At the HISS+SOC level, Ba2IrZnN (barium iridium zinc nitride) (P4/mmm) shows an average volume per atom of 25.3 Å^3/atom.
At the HSE06 level, the W-Ru-Zn compound WRu2Zn (Fm-3m) shows an average volume per atom of 13.9 Å^3/atom.
At the OFR2 level, Pt3Zn2Sb (platinum zinc antimonide) (P-3m1) shows an average volume per atom of 16.2 Å^3/atom.
At the PET-MAD-S 1.6 (machine-learned potential) level, CaMg5P4 (calcium magnesium phosphide) (P-3m1) shows an average volume per atom of 20.5 Å^3/atom.
According to r2SCAN, MgLu2IrO6 (R-3) has an average volume per atom of 11.7 Å^3/atom.
According to r2SCAN, SrZn2SnGe (I4mm) has an average volume per atom of 22.5 Å^3/atom.
At the MS-B86bl level, cadmium(II) selenide (R3m) shows an average volume per atom of 29.5 Å^3/atom. As measured, CdSe (P63mc) has a volume of 28.05 Å³/atom (diffraction).
At the r2SCAN level, YSc4GaN6 (yttrium scandium gallium nitride) (P-3m1) shows an average volume per atom of 11.6 Å^3/atom.
At the optB88-vdW level, ordered AgNa0.5Li0.5ZnSe2 (C222) shows an average volume per atom of 30.3 Å^3/atom.
According to AM05, Nb4TaC2N3 (P-6m2) has an average volume per atom of 10.8 Å^3/atom.
According to HSE12s, YbNi2Si2 (ytterbium nickel silicide) (I4/mmm) (+1.5% biaxial strain in the (100) plane) has an average volume per atom of 15.4 Å^3/atom.
At the PET-OMAD-S (machine-learned potential) level, Zn4Bi2IBr (I-4) shows an average volume per atom of 30.4 Å^3/atom.
According to OFR2, B1 scandium(III) nitride (-3% biaxial strain in the (110) plane) has an average volume per atom of 10.8 Å^3/atom. Experimentally, unstrained ScN (Fm-3m) has a volume of 10.94 Å³/atom (diffraction).
At the r2SCAN+D3(BJ) level, Br3F (Cmc21) (at 2 GPa) shows an average volume per atom of 24.4 Å^3/atom.
At the r2SCAN level, ReVB2 (Amm2) shows an average volume per atom of 9.4 Å^3/atom.
At the revPBE0 level, ordered Hf0.5Zr0.5CoAs (P-4m2) shows an average volume per atom of 16.1 Å^3/atom.
According to vdW-DF2, RuNiSi2 (P4mm) has an average volume per atom of 13.5 Å^3/atom.
According to r2SCAN, TiSiC2 (P63mc) (at 10 GPa) has an average volume per atom of 11.1 Å^3/atom.
According to SevenNet-l3i5 (machine-learned potential), TlInZnSiTe4 (I222) has an average volume per atom of 32.3 Å^3/atom.
At the r2SCAN+D4+SOC level, FrLi3S2 (francium lithium sulfide) (P-3m1) (+2% biaxial strain in the (10-10) plane) shows an average volume per atom of 33.6 Å^3/atom.
At the SG4 level, In2AlP2As (I-4m2) shows an average volume per atom of 24.3 Å^3/atom.
At the PET-OMat-S+D3(BJ) (machine-learned potential) level, rhombohedral tungsten(IV) sulfide (+1% uniaxial strain along [11-20]) shows an average volume per atom of 17.7 Å^3/atom. Experimentally, unstrained WS2 (R3m) has a volume of 17.74 Å³/atom (diffraction).
According to BEEF-vdW, the Pt-In-Sn compound Pt2InSn (P4/mmm) has an average volume per atom of 19.1 Å^3/atom.
According to PET-OMAD-S (machine-learned potential), YCuSTe (R-3m) has an average volume per atom of 22.9 Å^3/atom.